DFT results

Ni11S24 (P2/m) by DFT (PBEsol) → mass density 4.56 g/cc, density of states at the Fermi level 0.72 per eV per atom
Ag2MnSe3S (P2_1/m) by r2SCAN+rVV10 → atomic volume 20 Å³/atom
Sb2SiTe4 (R-3m), (0001) slab by r2SCAN+rVV10 → specific surface energy 0.2 J/m²
fresnoite-type Ba2TiGe2O8 (P4bm) by r2SCAN meta-GGA → theoretical band gap E_g 4.4 eV
Ca2Al5F19 (P-1) by HSE06 hybrid DFT → theoretical band gap E_g 9.7 eV
V9InSn2 (P-3c1) by DFT (PBEsol) → atomic volume 15 Å³/atom
Bi2Sb2TeSe5 (P2_1/m) by HSE06 hybrid DFT → theoretical direct band gap 0.65 eV
MnS (P4/nmm) by HSE06 hybrid DFT → atomic volume 22 Å³/atom; vs measured: MnS (F-43m): volume = 21.95 Å³/atom (diffraction)
Mn2SiC (P6_3/mmc) by r2SCAN meta-GGA → maximum magnetic moment on an individual atom 1.97 μB, μ_0M_s 0.00 T, magnitude of the spin polarization at the Fermi level 0.00 %, energy by which FM order is favored over the best competing order -43 meV per magnetic atom
ZrTiMn4 (R3m), (10-17) slab by r2SCAN meta-GGA → specific surface energy 2.2 J/m²
YFe4Al8 (I4/mmm) by r2SCAN meta-GGA → formation enthalpy -0.4 eV/atom
ZnPdScF7 (P-1) by r2SCAN meta-GGA → theoretical direct band gap 1.76 eV
HfO2 (Pbcn), no spin by r2SCAN+rVV10 → atomic volume 12 Å³/atom; vs measured: HfO2 (P21/c): volume = 11.53 Å³/atom (diffraction)
Sc3TiO2N2 (P4/mmm) by r2SCAN meta-GGA → formation enthalpy -2.6 eV/atom
NiAl3O4(OH)4 (P-1) by r2SCAN meta-GGA → mass density 3.55 g/cc, formation energy ΔE_cp relative to the most competing phases 14 meV atom⁻¹, cohesive energy of the solid 5.09 eV/atom
NiSc2SbO6 (P-1) by r2SCAN+U+rVV10 → theoretical direct band gap 3.35 eV
Ta4Zn3 (Pnma), treated as non-magnetic by r2SCAN meta-GGA → mass density 13.71 g/cc, cohesive energy of the solid 5.27 eV/atom, density of states at the Fermi level 0.556 per eV per atom
LuNiO2 (P2_1/m) by r2SCANh (remark: the magnetic order is undecided) → maximum magnetic moment on an individual atom 1.07 μB, μ_0M_s 0.20 T, energy by which FM order is favored over the best competing order 114 meV per magnetic atom
PH4Br (P4/nmm) by diffusion Monte Carlo on cohesion (with LDA's fixed nodes) → E_coh (DMC) 2.60 eV/atom
Nb2FeC (P6_3/mmc), double counting: fixed, bands: pbesol, kelvin: 600 by PBEsol+DMFT at 600 K with a fixed double counting, paramagnetic → paramagnetic DMFT band gap 0.0 eV, m*/m_DFT from DMFT 2.30, γ per formula unit (DMFT) 21.2 mJ/(mol K²), largest PM-state long-lived site magnetic moment along one axis calculated with DMFT 1.39 μB, maximum instantaneous local moment along a single axis (DMFT) 2.23 μB
Th3SeS2 (P-3m1) by r2SCAN meta-GGA → G-modulus 38 GPa, E 102 GPa
In2W3N6 (Cm) by r2SCAN meta-GGA → mass density 11.12 g/cc, cohesive energy of the solid 5.39 eV/atom
NiScAlS4 (P4/nmm) by r2SCAN+rVV10 → atomic volume 17 Å³/atom
Be2B2O5 (C2) by r2SCANh → formation enthalpy -2.7 eV/atom